DFT results

Q: What does GFN1-xTB (tight binding) give for NbTi3C4 in R-3m?
A: The lowest optical phonon at the zone centre (negative if imaginary) is 123.2 cm⁻¹.

Task: estimate the r2SCAN result for w-BN in P63mc (+1.5% uniaxial strain along [0001]).
Answer: volume 6.0 Å³ per atom
Measurements on unstrained BN (F-43m) find a volume of 5.91 Å³/atom (diffraction).

Task: estimate the HSE06 result for CdS in F-43m, #216 (lattice parameters set to CdSe values).
Answer: theoretical smallest direct gap 1.386 eV
Experiment gives unstrained CdS (sphalerite, F-43m) a band gap of 2.42 eV (298 K).

Task: estimate the WC result for BaPbSn2O6 in P4/mmm, #123 (remark: doubtful).
Answer: hole mass (harmonic mean over directions) 1.528 m_e